According to r²SCAN, Mg2Pd3Sb [P-3m1] (-2.4% biaxial strain in the (0001) plane) has a lattice constant a of 4.437 Å, a lattice constant c of 5.667 Å, a density of 8.414 g/cm³, a mean distance to the nearest neighbour of 2.726 Å, a shortest distance from Mg to its first shell of neighbours of 2.719 Å and a longest distance from Mg to its first shell of neighbours of 3.204 Å.
According to LDA, CuAgCdSiSe₂Te₂ [P1] (remark: doubtful: the gap is so narrow that the bands may be inverted) has a mean electron mass of 0.05 electron masses.
According to r²SCAN+rVV10, TiMoN [P4/nmm] has a density of states within about 0.2 eV of the Fermi level of 0.555 states/eV per atom.
According to r²SCAN+rVV10, Ge₅SnS₅Te [P3m1] (biaxially strained by -3.6% in the (0001) plane, cell otherwise fixed) (remark: doubtful: it relaxed to a cell whose proportions differ from the given one's by over 8%) has an energy relative to the unstrained cell of 9.477 meV/atom and a mean in-plane stress, positive in tension of -2.480 GPa.
At the PET-OMat-S (machine-learned potential) level, VRu [P4/mmm] (remark: without LO-TO splitting) shows a top optical phonon of 94 cm⁻¹.
According to GGA-PBEsol, Hf₂MoSiC₄ [P3m1] (uniaxial [11̄00] strain of +2.25%, laterally clamped) has a lowest optical phonon at the zone centre (negative if imaginary) of 30.55 cm⁻¹.
According to HSE12, Ba2PtO4 [Pbam] has a calculated smallest direct gap of 2.980 eV.
According to vdW-DF3-opt2, RbVN₂ [Fd3̄m] has a mean electron mass of 0.22 electron masses.
At the optB88-vdW level, YIr [P6₃/mmc] shows a density of states within about 0.2 eV of the Fermi level of 0.930 states/eV per atom and a mean Fermi velocity of 3.305 10⁵ m/s.
At the HSE level, MgCoGe [P4/nmm] (-0.75% (001) biaxial strain) shows a volume of 15 Å³ per atom.
At the HSE level, Ru2RhAl3 [Cmmm] shows a lowest optical phonon at the zone centre (negative if imaginary) of 138.0 cm⁻¹.
At the N12 level, β-Nb2N [P-31m] shows an energy of formation of -0.9 eV per atom. Experiment gives Nb2N (P-31m) a formation enthalpy of -255.6 kJ/mol, or -0.8832 eV/atom (298.15 K, combustion bomb calorimetry).
According to MACE-MPA-0 (machine-learned potential), Ta₂ZrC₃ [Immm] has a volume of 12 Å³ per atom.
According to GGA-PBEsol, LiCaRuGa3 [R3m] (-1.5% biaxial strain in the (0001) plane) has a volume of 17 Å³ per atom.
According to SevenNet-0 (machine-learned potential), HfTi2WN4 [Pmm2] has a volume of 10 Å³ per atom.
At the GGA-PBEsol level, Y₂RuNiZn [Imm2] (-1% (001) biaxial strain) shows a volume of 18 Å³ per atom.
At the r²SCAN level, RhPt₃Zn₄ [P4/mmm] (shear strain of +4.5% between the [100] and [001] directions) (remark: without LO-TO splitting) shows a top optical phonon of 241 cm⁻¹.
At the MACE-MPA-0 (machine-learned potential) level, PbSi₆C [P4̄2m] (remark: doubtful: it relaxed to a cell whose proportions differ from the given one's by over 8%; without LO-TO splitting) shows a top optical phonon of 501 cm⁻¹.
According to r²SCAN, Nb2O5 [C2/m] (-0.8% uniaxial strain along [100]) has an energy relative to the unstrained cell of 0.127 meV/atom and a uniaxial stress, positive in tension of -0.297 GPa.
According to r²SCAN, In₄AlGaP₄Sb₂ [P1] has a calculated band gap of 0.5 eV.
At the HSE level, CaBi [P6₃/mmc] (-1.6% (0001) biaxial strain) shows a mean in-plane stress, positive in tension of -1.488 GPa.
According to PBEsol+DMFT, Ba₂CrSbO₆ [Fm3̄m] (biaxially strained by +1.5% in the (111) plane, cell otherwise fixed) has a largest lasting moment of a d shell in the paramagnet of 2.957 μB and a largest instantaneous moment of a d shell of 3.086 μB.
According to rev-vdW-DF2, Ag6Zn [C2/m] (remark: doubtful: it includes the strain energy of another functional's geometry) has an energy of formation of 0.0 eV per atom.
According to PET-OMat-S (machine-learned potential), Hg₂Zn₄S₅Se [R3m] (+2% (0001) biaxial strain) has an energy relative to the unstrained cell of 6.012 meV/atom and a mean in-plane stress, positive in tension of 2.039 GPa.